Calculated properties

- NbS2 [R-3m], +4.5% uniaxial deformation along [1-100], cell otherwise fixed: GFN1-xTB (tight binding) density of electronic states g(E) within roughly 0.2 eV on either side of the Fermi level 1.178 states/eV per atom, mean carrier speed at the Fermi energy 1.728 10⁵ m/s, strain energy 8.113 meV per atom, tension-positive uniaxial stress 3.177 GPa
- CTe2 [Cmce]: rev-vdW-DF2 average volume per atom 32.3 Å^3/atom
- CoAg2Cu [P4/mmm], in the CoPt2Cu lattice: DFT-PBEsol bulk modulus K 194 GPa
- CO2 [P42/mnm], under an applied pressure of 1.5 GPa: SevenNet-0+D3(BJ) (machine-learned potential) (remark: doubtful: it relaxed to a cell whose proportions differ from the given one's by over 8%; without LO-TO splitting) highest optical phonon frequency at Γ 2327 1/cm; vs experiment: CO2 (alpha-CO2 (cubic), Pa-3): highest zone-centre phonon = 2344 cm⁻¹ (film, 65 K, infrared transmission spectroscopy)
- SO2 [Aea2]: HSE12s calculated minimum direct energy gap 5.374 eV, hole eff. mass (directional harmonic avg.) 2.055 mₑ
- TaPtS4 [P2/m], under an applied pressure of 2 GPa: LDA (VWN) density of electronic states g(E) within roughly 0.2 eV on either side of the Fermi level 0.538 states/eV per atom
- Nb8V [I4/mmm]: r2SCAN-L density of electronic states g(E) within roughly 0.2 eV on either side of the Fermi level 1.484 states/eV per atom
- Mo2VSe6 [C2/m]: rev-vdW-DF2 mean bond length between the Se site and its 3 nearest neighbours 2.543 Å
- MgVO3 [Cmcm], +1.6% biaxial strain in the (100) plane: DFT-PBEsol largest local spin magnetic moment μ_spin 0.695 μB, strain energy 5.552 meV per atom, average in-plane stress (tensile positive) 4.039 GPa
- ZrFeNi6 [P4/mmm]: MACE-MPA-0 (machine-learned potential) lowest ω_opt(Γ) (< 0 if imaginary) 128.6 1/cm
- ordered Zr0.75Ti0.25As [P3m1]: DFT-PBEsol bulk modulus K 129 GPa
- CdAl2O4 [Imma], (001) biaxial strain, ε = +1.5%: DFT-r2SCAN average electron effective mass 0.31 mₑ
- Heusler FeNi2Ga, all spins aligned parallel: DFT-PBEsol average volume per atom 11.4 Å^3/atom
- ordered Cd0.2Hg0.8S [I-4]: Stillinger-Weber (force field) elastic modulus C44 32.54 GPa, VRH Poisson's ratio 0.321, polycrystalline P-wave velocity 3.808 km/s, transverse acoustic velocity vT in polycrystalline form 1.955 km/s, Debye characteristic temperature from elastic data 222.7 K
- PtAl [R-3m], in the PtCu lattice: DFT-PBEsol Debye characteristic temperature from elastic data 387.2 K
- IrPd3 [Pm-3m]: DFT (LDA) calculated energy gap 0.00 eV